Simulation summary

Experiment gives Cu2O(SO4) (C2/m) a volume of 11.94 Å³/atom (diffraction). Within AM05, dolerophanite (Cu2O(SO4)) is found to have a mean atomic volume of 12 Å³/atom.
Experimentally, B6 Pr1 (Pm-3m) has a volume of 10.00 Å³/atom (diffraction). cubic B6 Pr1 (Pm-3m) was studied in B3LYP, where its mean atomic volume equals 10 Å³/atom.
As measured, Bi2 O6 W1 (Pca21) has a volume of 13.53 Å³/atom (296 K, diffraction). orthorhombic Bi2 O6 W1 (Pca2_1) was studied in PBEsol, where its mean atomic volume equals 14 Å³/atom.
In experiments on Si (Fd-3m), the volume is 20.02 Å³/atom (300 K, diffraction). diamond cubic Si (Fd-3m) was studied in SCAN, where its mean atomic volume equals 20 Å³/atom.
When YAu (Pm-3m) is measured, the volume is 22.54 Å³/atom (diffraction). Within PBEsol, B2 YAu is found to have a mean atomic volume of 22 Å³/atom.
Within r2SCAN+rVV10, CdSiP2 chalcopyrite is found to have a mean atomic volume of 21 Å³/atom.
When CuI (F-43m) is measured, the volume is 27.74 Å³/atom (diffraction). zinc-blende CuI was studied in PBE, where its mean atomic volume equals 28 Å³/atom.
Experiment gives Cd1 Ge2 Na2 Se6 (Cc) a volume of 27.11 Å³/atom (296 K, diffraction). monoclinic Cd1 Ge2 Na2 Se6 (Cc) was studied in PBE+D3, where its mean atomic volume equals 27 Å³/atom.
When NaBr (Fm-3m) is measured, the volume is 26.64 Å³/atom (diffraction). Within vdW-DF-cx, rock-salt NaBr (Fm-3m) is found to have a mean atomic volume of 27 Å³/atom.
In experiments on Sr2RuO4 (I4/mmm), the volume is 13.60 Å³/atom (diffraction). Within r2SCAN+rVV10, layered perovskite Sr2RuO4 is found to have a mean atomic volume of 14 Å³/atom.
α-KYbW2O8 was studied in r2SCAN0, where its mean atomic volume equals 13 Å³/atom.
In the lab, YRh2 (Fd-3m) shows a volume of 17.56 Å³/atom (diffraction). C15 YRh2 was studied in r2SCAN+rVV10, where its mean atomic volume equals 17 Å³/atom.
Measurements on Ni3S4 (Fd-3m) find a volume of 16.05 Å³/atom (diffraction). Within r2SCAN-L, Ni3S4 (Fd-3m) is found to have a mean atomic volume of 15 Å³/atom.
Within LAK, tetragonal Ge2 Hf3 (P4/mbm) is found to have a mean atomic volume of 19 Å³/atom.
As measured, Ba4 Li1 O12 Ta3 (P63mc) has a volume of 13.91 Å³/atom (diffraction). Within r2SCAN+rVV10, hexagonal Ba4 Li1 O12 Ta3 (P6_3mc) is found to have a mean atomic volume of 14 Å³/atom.
In experiments on AgGaTe2 (I-42d), the volume is 29.51 Å³/atom (diffraction). Within LAK, chalcopyrite AgGaTe2 is found to have a mean atomic volume of 33 Å³/atom.
Measurements on Pd (Fm-3m) find a volume of 14.71 Å³/atom (diffraction). face-centered cubic Pd was studied in vdW-DF-cx, where its mean atomic volume equals 15 Å³/atom.
When Sb2Te3 (R-3m) is measured, the volume is 31.97 Å³/atom (302 K, diffraction). rhombohedral Sb2Te3 (R-3m) was studied in vdW-DF3-opt2, where its mean atomic volume equals 33 Å³/atom.
Experimentally, Li2In2SiS6 (Cc) has a volume of 21.87 Å³/atom (296 K, diffraction). Within r2SCAN, Li2In2SiS6 (Cc) is found to have a mean atomic volume of 22 Å³/atom.
As measured, LiAlO2 (P41212) has a volume of 10.52 Å³/atom (diffraction). Within PBEsol, tetragonal gamma-LiAlO2 is found to have a mean atomic volume of 10 Å³/atom.
In the lab, B1 Fe1 O4 Pb1 (Pnma) shows a volume of 12.43 Å³/atom (diffraction). orthorhombic B1 Fe1 O4 Pb1 (Pnma) was studied in LDA, where its mean atomic volume equals 11 Å³/atom.
half-Heusler LiCdP (F-43m) was studied in r2SCAN, where its mean atomic volume equals 19 Å³/atom.
monoclinic Al1 Ca1 N3 Si1 (Cc) was studied in revPBE, where its mean atomic volume equals 12 Å³/atom.
As measured, MnCr2S4 (Fd-3m) has a volume of 18.45 Å³/atom (diffraction). joegoldsteinite (MnCr2S4) was studied in optB88-vdW, where its mean atomic volume equals 18 Å³/atom.
When TaN (P6/mmm) is measured, the volume is 11.31 Å³/atom (diffraction). Within LDA, delta-TaN (Fm-3m) is found to have a mean atomic volume of 10 Å³/atom.
cubic Al1 Fe3 (Fm-3m) was studied in HSEsol, where its mean atomic volume equals 12 Å³/atom.
Experimentally, Al2 O4 Sr1 (P21) has a volume of 13.71 Å³/atom (diffraction). monoclinic Al2 O4 Sr1 (P2_1) was studied in LDA, where its mean atomic volume equals 13 Å³/atom.
Experiment gives BaGe2 (I41/amd) a volume of 27.76 Å³/atom (diffraction). ThSi2-type BaGe2 was studied in HSEsol, where its mean atomic volume equals 27 Å³/atom.
Measurements on C2 Ca1 (P-1) find a volume of 16.32 Å³/atom (diffraction). Within BEEF-vdW, tetragonal C2 Ca1 (I4/mmm) is found to have a mean atomic volume of 16 Å³/atom.
As measured, K4Nb6O17 (Pna21) has a volume of 15.55 Å³/atom (diffraction). K4Nb6O17 (Pna21) was studied in HSE06+D3, where its mean atomic volume equals 15 Å³/atom.
Within r2SCAN-L, monoclinic Ge2 Os1 (C2/m) is found to have a mean atomic volume of 16 Å³/atom.
Within BEEF-vdW, L21 Ni2TaAl is found to have a mean atomic volume of 14 Å³/atom.